Q: What does TPSS give for orthorhombic LiAu₂ (space group #65)?
A: The V/N is 17.4 Å3/atom.

Q: What does DFT (PBE) give for tetragonal Ni₂AuSn (space group #123)?
A: The V/N is 15.0 Å3/atom.

Q: What does DFT (PBE) give for cubic Cr₂Al₃Si (space group #227)?
A: The V/N is 14.3 Å3/atom.

Task: estimate the PET-OMat-S+D3(BJ) (machine-learned potential) result for trigonal ordered MoSe₁.₅Te₀.₅ (space group #156) (P3m1 ordered phase, 24% dissimilar pairs).
Answer: V/N 20.8 Å3/atom

In experiments on SnSe2 (P-3m1), the volume is 25.73 Å³/atom (diffraction).
Q: What does DFT (LDA) give for 1T-tin diselenide (space group #164)?
A: The V/N is 24.7 Å3/atom.

Measurements on Cu2CdSnSe4 (I-42m) find a volume of 24.26 Å³/atom (diffraction).
Q: What does DFT (PBEsol) give for stannite Cu2CdSnSe4 (space group I-42m)?
A: The V/N is 24.1 Å3/atom.

Q: What does PET-OMat-S (machine-learned potential) give for cubic Zn₂AlSi (space group #225) (P = 12 GPa)?
A: The V/N is 14.1 Å3/atom.

Q: What does SevenNet-l3i5 (machine-learned potential) give for tetragonal Sr₂TiN₂F₂ (space group #139) (P = 10 GPa)?
A: The V/N is 13.9 Å3/atom.

Task: estimate the DFT (PBEsol) result for rhombohedral CuLaO₂ (space group #166).
Answer: V/N 13.2 Å3/atom

Q: What does DFT (PBE) give for tetragonal BaCo₂Bi₂O (space group #123) (under biaxial strain of -0.75% in the (001) plane)?
A: The V/N is 22.5 Å3/atom.

Q: What does PET-OMat-S (machine-learned potential) give for rhombohedral LuGdTe₂ (space group #166)?
A: The V/N is 29.1 Å3/atom.

Q: What does DFT (PBEsol) give for rhombohedral ZrSn₃S₈ (space group #166) (uniaxial strain ε = +2.4% along [0001])?
A: The V/N is 23.5 Å3/atom.

Task: estimate the PBE+U result for cubic Eu₃Ru₆Al₂ (space group #229).
Answer: V/N 18.5 Å3/atom

Measurements on Mg0.5Cd0.5Ag (Fm-3m) find a volume of 18.29 Å³/atom (diffraction).
Task: estimate the vdW-DF-cx result for cubic ordered Mg₀.₅Cd₀.₅Ag (space group #225).
Answer: V/N 18.0 Å3/atom

Task: estimate the Stillinger-Weber (force field) result for HgZnSeTe (space group R3m) (+2.4% biaxial strain in the (0001) plane).
Answer: V/N 29.0 Å3/atom

Q: What does PET-OMat-S (machine-learned potential) give for CrPd3Co2O6 (space group C2/m)?
A: The V/N is 10.9 Å3/atom.